formula & space group & functional & remark & result & measured \\
\hline
tetragonal Ba$_2$GdCu$_3$O$_6$ & P4/mmm, No. 123 & Boltzmann equation in r2SCAN+U & without scattering by spins & κ$_{lat}$ anisotropy ratio (max/min) at 300 K from BTE calculations using r2SCAN with a Hubbard U correction 2.51; lowest directional κ$_L$ at 300 K (r2SCAN+U, phonon BTE) 2.04 W/(m K); average lattice thermal conductivity at 300 K from the Boltzmann transport equation with r2SCAN+U 4.10 W/(m K) & - \\
orthorhombic BeCr$_2$O$_4$ & Pnma, No. 62 & Boltzmann equation in r2SCAN+U & without scattering by spins & κ$_{lat}$ anisotropy ratio (max/min) at 300 K from BTE calculations using r2SCAN with a Hubbard U correction 1.31; lattice thermal conductivity along the least conductive direction at 300 K (r2SCAN+U) 40.6 W/(m K); average lattice thermal conductivity at 300 K from the Boltzmann transport equation with r2SCAN+U 47.72 W/(m K) & - \\
eskolaite (Cr$_2$O$_3$) & - & Boltzmann equation in r2SCAN+U & without scattering by spins & κ$_{lat}$ anisotropy ratio (max/min) at 300 K from BTE calculations using r2SCAN with a Hubbard U correction 1.25; lowest directional κ$_L$ at 300 K (r2SCAN+U, phonon BTE) 53.78 W/(m K); κ$_l$,avg at T = 300 K from r²SCAN+U 58.2 W/(m K) & thermal conductivity 16 W/(m K) (300 K) \\
inverse trirutile Cr2WO6 & P42/mnm & Boltzmann equation in r2SCAN+U & without scattering by spins & κ$_{lat}$ anisotropy ratio (max/min) at 300 K from BTE calculations using r2SCAN with a Hubbard U correction 1.09; lowest directional κ$_L$ at 300 K (r2SCAN+U, phonon BTE) 25.92 W/(m K); average lattice thermal conductivity at 300 K from the Boltzmann transport equation with r2SCAN+U 26.66 W/(m K); r2SCAN+U direction-averaged lattice thermal conductivity κ$_L$ for 50 nm grains at 300 K 9.6 W/(m K) & - \\
orthorhombic Mg$_2$FeO$_4$ & Cmmm, No. 65 & Boltzmann equation in r2SCAN+U & without scattering by spins & κ$_{lat}$ anisotropy ratio (max/min) at 300 K from BTE calculations using r2SCAN with a Hubbard U correction 2.74; lattice thermal conductivity along the least conductive direction at 300 K (r2SCAN+U) 14.6 W/(m K); average lattice thermal conductivity at 300 K from the Boltzmann transport equation with r2SCAN+U 23.70 W/(m K) & - \\
rhombohedral YCr(BO$_3$)$_2$ & R$\bar{3}$, No. 148 & Boltzmann equation in r2SCAN+U & without scattering by spins & κ$_{lat}$ anisotropy ratio (max/min) at 300 K from BTE calculations using r2SCAN with a Hubbard U correction 1.21; lowest directional κ$_L$ at 300 K (r2SCAN+U, phonon BTE) 10.68 W/(m K); κ$_l$,avg at T = 300 K from r²SCAN+U 12.19 W/(m K) & - \\
rhombohedral Na$_4$Cu$_3$FeO$_8$ & R$\bar{3}$m, No. 166 & Boltzmann equation in r2SCAN+U & without scattering by spins & κ$_{lat}$ anisotropy ratio (max/min) at 300 K from BTE calculations using r2SCAN with a Hubbard U correction 1.82; lowest directional κ$_L$ at 300 K (r2SCAN+U, phonon BTE) 9.58 W/(m K); average lattice thermal conductivity at 300 K from the Boltzmann transport equation with r2SCAN+U 14.82 W/(m K); r2SCAN+U direction-averaged lattice thermal conductivity κ$_L$ for 20 nm grains at 300 K 6.4 W/(m K) & - \\
Ni3O4 & Cmmm & Boltzmann equation in r2SCAN+U & without scattering by spins & κ$_{lat}$ anisotropy ratio (max/min) at 300 K from BTE calculations using r2SCAN with a Hubbard U correction 2.04; lowest directional κ$_L$ at 300 K (r2SCAN+U, phonon BTE) 17.40 W/(m K); average lattice thermal conductivity at 300 K from the Boltzmann transport equation with r2SCAN+U 23.74 W/(m K) & - \\
orthorhombic MgV$_2$O$_5$ & Cmcm, No. 63 & Boltzmann equation in r2SCAN+U & without scattering by spins & κ$_{lat}$ anisotropy ratio (max/min) at 300 K from BTE calculations using r2SCAN with a Hubbard U correction 1.50; lowest directional κ$_L$ at 300 K (r2SCAN+U, phonon BTE) 4.82 W/(m K); κ$_l$,avg at T = 300 K from r²SCAN+U 6.30 W/(m K) & - \\
triclinic CrVMoO$_7$ & P$\bar{1}$, No. 2 & Boltzmann equation in r2SCAN+U & without scattering by spins & κ$_{lat}$ anisotropy ratio (max/min) at 300 K from BTE calculations using r2SCAN with a Hubbard U correction 1.51; lowest directional κ$_L$ at 300 K (r2SCAN+U, phonon BTE) 2.06 W/(m K); average lattice thermal conductivity at 300 K from the Boltzmann transport equation with r2SCAN+U 2.48 W/(m K) & - \\
monoclinic GaV$_3$O$_8$ & Cm, No. 8 & Boltzmann equation in r2SCAN+U & without scattering by spins & κ$_{lat}$ anisotropy ratio (max/min) at 300 K from BTE calculations using r2SCAN with a Hubbard U correction 2.33; lowest directional κ$_L$ at 300 K (r2SCAN+U, phonon BTE) 2.30 W/(m K); κ$_l$,avg at T = 300 K from r²SCAN+U 3.61 W/(m K) & - \\
pseudolyonsite (Cu$_3$V$_2$O$_8$) & - & Boltzmann equation in r2SCAN+U & without scattering by spins & κ$_{lat}$ anisotropy ratio (max/min) at 300 K from BTE calculations using r2SCAN with a Hubbard U correction 3.02; lowest directional κ$_L$ at 300 K (r2SCAN+U, phonon BTE) 2.49 W/(m K); κ$_l$,avg at T = 300 K from r²SCAN+U 5.77 W/(m K) & - \\
triclinic Cu$_2$Ta$_2$O$_7$ & P$\bar{1}$, No. 2 & Boltzmann equation in r2SCAN+U & without scattering by spins & κ$_{lat}$ anisotropy ratio (max/min) at 300 K from BTE calculations using r2SCAN with a Hubbard U correction 2.05; lowest directional κ$_L$ at 300 K (r2SCAN+U, phonon BTE) 1.46 W/(m K); average lattice thermal conductivity at 300 K from the Boltzmann transport equation with r2SCAN+U 2.11 W/(m K); r2SCAN+U direction-averaged lattice thermal conductivity κ$_L$ for 50 nm grains at 300 K 1.6 W/(m K) & - \\
O3-type NaCrO$_2$ & - & Boltzmann equation in r2SCAN+U & without scattering by spins & κ$_{lat}$ anisotropy ratio (max/min) at 300 K from BTE calculations using r2SCAN with a Hubbard U correction 2.86; lowest directional κ$_L$ at 300 K (r2SCAN+U, phonon BTE) 11.01 W/(m K); κ$_l$,avg at T = 300 K from r²SCAN+U 24.66 W/(m K) & - \\
orthorhombic CrVO$_4$ & - & Boltzmann equation in r2SCAN+U & without scattering by spins & κ$_{lat}$ anisotropy ratio (max/min) at 300 K from BTE calculations using r2SCAN with a Hubbard U correction 1.11; lowest directional κ$_L$ at 300 K (r2SCAN+U, phonon BTE) 26.47 W/(m K); κ$_l$,avg at T = 300 K from r²SCAN+U 28.27 W/(m K) & - \\
orthorhombic Ca$_2$AlCrO$_5$ & Ima2, No. 46 & Boltzmann equation in r2SCAN+U & without scattering by spins & κ$_{lat}$ anisotropy ratio (max/min) at 300 K from BTE calculations using r2SCAN with a Hubbard U correction 1.17; lowest directional κ$_L$ at 300 K (r2SCAN+U, phonon BTE) 4.49 W/(m K); κ$_l$,avg at T = 300 K from r²SCAN+U 4.98 W/(m K) & - \\